Calculated properties

Q: What does DFT-PBE give for Mn3CuZn4 (space group Im-3m, No. 229) (-1% biaxial strain in the (111) plane)?
A: The lattice constant a is 5.974 Å, the density is 7.633 g/cm³, the mean distance to the nearest neighbour is 2.579 Å, the shortest distance from Zn to its first shell of neighbours is 2.579 Å and the longest distance from Zn to its first shell of neighbours is 2.608 Å.

Task: estimate the DFT-PBEsol result for KSc2CuO4 (space group C2/m, No. 12).
Answer: lattice constant a 13.19 Å, lattice constant b 3.217 Å, lattice constant c 5.509 Å, density 3.993 g/cm³, mean distance to the nearest neighbour 1.995 Å and β of the conventional cell 114.1 °

Q: What does DFT-PBE give for WMoN2 (space group P-3m1)?
A: The lattice constant a is 2.859 Å, the lattice constant c is 5.745 Å, the density is 12.57 g/cm³, the mean distance to the nearest neighbour is 2.185 Å, the shortest distance from N to its first shell of neighbours is 2.182 Å and the longest distance from N to its first shell of neighbours is 2.194 Å.

Task: estimate the PBE+D3(BJ) result for Al4Se3S (space group P3m1, No. 156).
Answer: lattice constant a 3.684 Å, lattice constant c 16.12 Å, density 3.303 g/cm³, mean distance to the nearest neighbour 2.418 Å, shortest distance from Al to its first shell of neighbours 2.351 Å and longest distance from Al to its first shell of neighbours 2.566 Å

Task: estimate the DFT-r2SCAN result for Mo3Al5 (space group P4/mmm, No. 123).
Answer: lattice constant a 3.803 Å, lattice constant c 8.338 Å, density 5.821 g/cm³, mean distance to the nearest neighbour 2.689 Å, shortest distance from Al to its first shell of neighbours 2.689 Å and longest distance from Al to its first shell of neighbours 2.825 Å

Q: What does DFT-PBEsol give for NaLaSn2O6 (space group I-42m, No. 121)?
A: The lattice constant a is 5.603 Å, the lattice constant c is 8.202 Å, the density is 6.388 g/cm³, the mean distance to the nearest neighbour is 2.144 Å, the shortest distance from Na to its first shell of neighbours is 2.577 Å and the longest distance from Na to its first shell of neighbours is 2.802 Å.

Q: What does DFT-r2SCAN give for Heusler LiAg2In (+1% uniaxial strain along [111])?
A: The lattice constant a is 6.583 Å, the density is 7.859 g/cm³, the mean distance to the nearest neighbour is 2.841 Å, the shortest distance from Li to its first shell of neighbours is 2.839 Å, the longest distance from Li to its first shell of neighbours is 2.886 Å and the mean transverse strain is -0.223 %.
As measured, unstrained LiAg2In (Fm-3m) has a = 6.57 Å (290 K, X-ray powder diffraction).

Q: What does DFT-PBEsol give for 2H-barium cobaltite?
A: The lattice constant a is 5.626 Å, the lattice constant c is 4.703 Å, the density is 6.293 g/cm³ and the mean distance to the nearest neighbour is 2.057 Å.
As measured, BaCoO3 (P63/mmc) has a = 5.65, c = 4.75 Å (powder X-ray diffraction) and a density of 6.1 g/cm³ (BaNiO3 type).

Task: estimate the DFT (LDA) result for Sn2AsI (space group R-3m, No. 166) (at 3 GPa).
Answer: lattice constant a 4.150 Å, lattice constant c 21.81 Å, density 6.728 g/cm³, mean distance to the nearest neighbour 2.916 Å, shortest distance from Sn to its first shell of neighbours 2.811 Å and longest distance from Sn to its first shell of neighbours 2.811 Å

Task: estimate the rev-vdW-DF2 result for ScGe2BiSe5 (space group P3m1, No. 156) (+2% biaxial strain in the (0001) plane).
Answer: lattice constant a 3.983 Å, lattice constant c 16.80 Å, density 5.713 g/cm³, mean distance to the nearest neighbour 2.711 Å, shortest distance from Bi to its first shell of neighbours 2.837 Å and longest distance from Bi to its first shell of neighbours 3.152 Å

Q: What does DFT-PBEsol give for Ti3MoAl8 (space group Imm2, No. 44) (-3% biaxial strain in the (001) plane)?
A: The lattice constant a is 3.784 Å, the lattice constant b is 3.806 Å, the lattice constant c is 24.62 Å, the density is 4.266 g/cm³, the mean distance to the nearest neighbour is 2.662 Å and the shortest distance from Ti to its first shell of neighbours is 2.666 Å.

Q: What does PBE+U give for Ba3VMn2O9 (space group R-3m, No. 166)?
A: The lattice constant a is 5.786 Å and the lattice constant c is 21.48 Å.